Simulation summary

Ga3Al2N2As3 (space group R3m), uniaxial strain ∥ [0001]: -0.75%; DFT (PBE); lattice constant a: 3.716 angstrom; lattice parameter c: 45.88 angstrom; density: 4.686 g/cm3; average distance from each atom to its closest neighbor: 2.190 angstrom; minimum first-shell coordination distance d_min of Al: 2.192 angstrom; maximum first-shell bond length around aluminum: 2.441 angstrom
monoclinic Li2CO3; DFT (PBE); lattice constant a: 8.373 angstrom; b: 5.016 angstrom; lattice parameter c: 6.320 angstrom; density: 2.025 g/cm3; average distance from each atom to its closest neighbor: 1.500 angstrom; lattice angle β of the conventional cell: 114.1 °; vs experiment: a = 8.345, b = 4.975, c = 6.16 Å (4 K, neutron powder diffraction, on the paper's own axes), density 2.1 g/cm³ (zabuyelite)